With LAK, we obtain for Sr2TaHfO6 (P4/mmm) (pressure: 5 GPa) a density of states within about 0.2 eV of the Fermi energy of 0.236 states/eV per atom.

Calculations on MnFe2Ni3 (P4/mmm) (-1% (001) biaxial strain) with LDA yield a magnetic moment per atom of 0.96 Bohr magnetons per atom.

Calculations on Sr2ZrTiO6 (I4/m) with PBE yield an εs of 111.4.

With r²SCAN, we obtain for CoNiAl2 (P2/m) (+1.5% (010) biaxial strain) a magnetic moment per atom of 0.28 Bohr magnetons per atom.

With PBE, we obtain for Ga2AlN3 (P3m1) (P3m1-type order, 33% pairs of dissimilar atoms) a theoretical minimum vertical band gap of 2.436 eV. In the lab, Ga2AlN3 (alloy, P63mc) shows a band gap of 4.09 eV (film, photoluminescence peak).

With PBE+D3(BJ), we obtain for TaMo3S5Te3 (Pm) (uniaxial strain ε = +2.4% along [100]) a cell volume per atom of 20.3 A^3/atom.

Calculations on PtPd4 (R-3m) (-1% uniaxial strain along [0001]) with PBEsol yield an average transverse strain of 0.338 %.

Calculations on TiN (Fm-3m) (lattice parameters set to TiC values) with PBE yield a density of states within about 0.2 eV of the Fermi energy of 0.462 states/eV per atom, an avg. Fermi velocity vF of 6.583 10⁵ m/s, a ħω_p (directional average) of 7.285 eV and a direction-averaged ρλ of 6.289 10⁻¹⁶ Ω m². When unstrained TiN (Fm-3m) is measured, the plasma energy is 7 eV.

Calculations on GdYN2 (P-6m2) (at 5 GPa) with HSEsol yield a magnetic moment per atom of 1.75 Bohr magnetons per atom.

Calculations on rock salt NaBr with RPBE yield a cell volume per atom of 29.6 A^3/atom. In the lab, it shows a volume of 26.65 Å³/atom (305 K, diffraction).

Calculations on wurtzite AlN (-2.25% axial strain along [11-20] at fixed cross-section) with HSE06 yield a theoretical band gap Eg of 5.83 eV. When unstrained AlN (wurtzite, P63mc) is measured, the band gap is 5.9 eV (300 K).

Calculations on RbWP2F (P4/mmm) with r²SCAN yield a density of states within about 0.2 eV of the Fermi energy of 0.513 states/eV per atom.